CoPdTi2 (space group Pm, No. 6) by GGA-PBEsol → volume per atom 14.1 A^3/atom
Mo2S3 (space group P21/m), +1% uniaxial strain along [010] by PET-OMat-S (machine-learned potential) → volume per atom 16.8 A^3/atom; vs experiment: unstrained Mo2S3 (P21/m): volume 16.48 Å³/atom (diffraction)